Calculated properties

zinc-blende ZnSe (F$\bar{4}$3m, no. 216) was studied in LDA, where its volume equals 21 Å³/atom. When it is measured, the volume is 22.55 Å³/atom (diffraction).